First-principles data

1. GeSi2N4 (Cc): PET-MAD-S 1.6+D3(BJ) (machine-learned potential) mean atomic volume 10.0 Å³ per atom
2. cubic perovskite PbSnO3 (Pm-3m), at 3 GPa: BLYP mean atomic volume 14.2 Å³ per atom; vs lab value: PbSnO3 (Fd-3m) at ambient pressure: volume 15.39 Å³/atom (diffraction)
3. Si$_2$GeC (P6$_3$mc), biaxial ε$_∥$ = +4.5%, (0001) plane: GFN1-xTB (tight binding) N(E$_F$) 0.047 states/eV per atom, total energy per atom referenced to zero strain 42.13 meV atom⁻¹, mean biaxial stress (tension positive) 8.305 GPa
4. GaAlB$_2$N$_4$ (P3m1): LDA hole eff. mass (directional harmonic avg.) 0.839 m₀
5. ZnS (P6$_2$22): Stillinger-Weber (force field) (remark: doubtful: it relaxed to a cell whose proportions differ from the given one's by over 8%) mean atomic volume 18.5 Å³ per atom; vs lab value: ZnS (16-layer polytype, P63mc): volume 19.78 Å³/atom (diffraction)
6. LaZn$_5$ (P6/mmm): GGA-PBEsol mean atomic volume 17.4 Å³ per atom; vs lab value: volume 18.36 Å³/atom (296 K, diffraction)
7. Co$_2$NiCu$_2$ (Immm): WC (remark: doubtful: it includes the strain energy of another functional's geometry) enthalpy of formation 0.10 eV per atom
8. NbSnSe2Te2 (P2/m), on the lattice of NbPtSe2Te2: GGA-PBE density of states within about 0.2 eV of the Fermi energy 0.441 states/eV per atom